| Crystal | Space group | System | Theory | Remark | Result | experiment |
|---|---|---|---|---|---|---|
| Cu2 Mg1 S3 Se1 Si1 | Cm | - | MS0 | - | formation energy from the elements -0.7 eV/atom | - |
| Ga5P3AsSb | R3m | - | TM | doubtful: it includes the strain energy of another functional's geometry | formation energy from the elements -0.3 eV/atom | - |
| Au1 Ca1 Mg1 Si2 | I-4m2 | - | DFT (r2SCAN) | - | computed E_gap 0.0 eV | - |
| skutterudite cobalt triantimonide | - | under 1.5 GPa pressure | DFT (r2SCAN) | - | computed min. direct gap 0.484 eV | CoSb3 (skutterudite, Im-3) at ambient pressure: band gap 0.03 eV (ultraviolet photoemission spectroscopy) |
| F1 Sc1 Se1 | C2/m | biaxially strained by +2.25% in the (001) plane | MACE-MPA-0+D3(BJ) (machine-learned potential) | - | strain energy Es 7.222 meV per atom; mean in-plane normal stress in the tension-positive convention 2.828 GPa | - |
| Au2 In1 Si3 | P-4m2 | - | DFT (r2SCAN) | - | volumetric mass density 8.396 g/cm3; mean nearest-neighbour (NN) spacing 2.641 angstrom; lattice parameter a 4.384 angstrom; lattice parameter c 6.102 angstrom; first-shell ⟨d⟩ at the Si site 2.788 angstrom | - |
| In1 Mn1 Sn1 | Pmmm | - | PET-OMat-S (machine-learned potential) | - | elastic Debye temperature θD 219.8 K | - |
| Ba1 La2 O6 Ti1 | C2/m | - | r²SCAN+D3(BJ)-ATM | - | computed E_gap 3.3 eV | - |
| Hf1 Pd5 | Cmmm | - | hybrid DFT (HSE06) | - | computed E_gap 0.0 eV | - |
| Al1 Ba1 Ge1 Sr1 | Amm2 | - | DFT-PBEsol | - | VRH Poisson's ratio 0.233; speed of sound (longitudinal, polycrystalline) 3.674 km s⁻¹; transverse acoustic velocity vT in polycrystalline form 2.169 km s⁻¹; elastic Debye temperature θD 225.0 K | - |
| Br2 Cs1 F2 Rb1 | I4mm | under 4 GPa pressure | hybrid DFT (HSE06) | - | cell volume per atom 26 Å³/atom | - |
| FeIr2Al3 | P4/mmm | - | DFT (r2SCAN) | - | formation energy from the elements -0.8 eV/atom | - |
| HfFeIrGa | F-43m | - | hybrid DFT (HSE06) | - | computed E_gap 1.1 eV | - |
| In2 Mg1 O6 Zn2 | R3m | biaxially strained by -1% in the (11-20) plane | DFT (r2SCAN) | - | lowest zone-centre optic mode frequency (negative when imaginary) 56.05 cm^-1; mean high-frequency relative permittivity 4.067; mean long-wavelength refractive index 2.017 | - |
| Hf2TeSeS8 | P-1 | - | r²SCAN+D3(BJ)+SOC | - | formation energy from the elements -0.9 eV/atom | - |
| Ba1 I1 Te1 | Immm | - | DFT (LDA) | - | computed E_gap 0.8 eV | - |